Simulation summary

Compound; Theory; Volume [Å³/atom]; expt.
beta-NiAl; PBEsol; 12; volume 11.96 Å³/atom (diffraction)